Computed values

Crystal; Space group; Case; Functional; Remark; Result; observed
spinel CoRh2O4; -; -; r2SCAN+U; -; computed band gap Eg 1.28 eV; -
Ca3Ti2Si3O12; Ia-3d; -; DFT (r2SCAN); the magnetic order is undecided; net spin moment 0.00 Bohr magnetons per atom; -
Ho2Ir2Si; Immm; (001) surface; DFT (r2SCAN); -; specific surface energy 1.19 J m-2; -
CaV2O6; C2/m; -; DFT (r2SCAN); -; r2SCAN-BTE phonon thermal conductivity at room temperature, maximised over all directions 6.88 W/m-K; -
Mg4ZnSe5; R3m; -; hybrid DFT (HSE06); -; computed Eg^dir 3.01 eV; -
VMnB3; Cmcm; -; DFT (r2SCAN); -; "highest magnetic moment on any atom 2.21 μB; saturation magnetisation μ_0M_s 0.00 T; magnitude of the spin polarization at the Fermi level 0.00 %; energy advantage of parallel spin alignment over the best alternative arrangement -23 meV per magnetic atom"; -
CaLa3Si8; P-4m2; -; DFT (r2SCAN); -; volume per atom 21.6 Å³ per atom; -
SrLaMgNbO6; Pc; -; DFT (r2SCAN); -; net spin moment 0.00 Bohr magnetons per atom; -
Zn2Ge3O8; P4332; -; DFT (r2SCAN); without LO-TO splitting; top zone-centre optical mode 774 1/cm; -
MoZn3; Pm-3m; -; DFT (r2SCAN); -; "rms group velocity of electrons at the Fermi energy 6.18 10⁵ m/s; ωp,a 4.01 eV; ħω_p,b 4.01 eV; plasma frequency ωp along c 4.01 eV"; -
NaMn2Cl6; C2/m; -; DFT (r2SCAN); -; E_form -1.60 eV atom⁻¹; -
Ag2NiO2; C2/m; -; DFT (r2SCAN); -; net spin moment 0.15 Bohr magnetons per atom; -
RbHfF5; P21/c; -; r2SCAN+rVV10; -; volume per atom 14.6 Å³ per atom; volume 14.90 Å³/atom (diffraction)
TiMo3; Immm; -; DFT (r2SCAN); -; "hyperbolic window width ΔE 0.00 eV; CIELAB chroma 2; L* 83; a* 1; b* 2; minimum ħω_p over polarizations 5.45 eV"; -
YFe2B2; I4/mmm; -; DFT (r2SCAN); the magnetic order is undecided; net spin moment 0.59 Bohr magnetons per atom; -
PtSn4(010) surface; Ccce; -; DFT (r2SCAN); -; specific surface energy 0.44 J m-2; -
Ge3P4; P-43m; -; r2SCANh; -; E_form 0.03 eV atom⁻¹; -
SrPd5(21-31) surface; P6/mmm; -; r2SCAN+rVV10; -; specific surface energy 1.68 J m-2; -
VIrBe4; F-43m; -; DFT (r2SCAN); -; volume per atom 9.6 Å³ per atom; -
La3As2Cl; Immm; -; linear response in r2SCAN; -; electron-phonon coupling constant λ 0.31; -
SrCa4O5; C2/m; -; r2SCANh; -; net spin moment 0.00 Bohr magnetons per atom; -
GeSb2Te4(11-20) surface; R3m; -; r2SCAN+rVV10; -; specific surface energy 0.50 J m-2; -
Ba6CeO8; Fm-3m; -; hybrid DFT (HSE06); -; net spin moment 0.00 Bohr magnetons per atom; -
Cu4Au3Al; P4/mmm; -; DFT (r2SCAN); -; "G 39 GPa; E 108 GPa"; -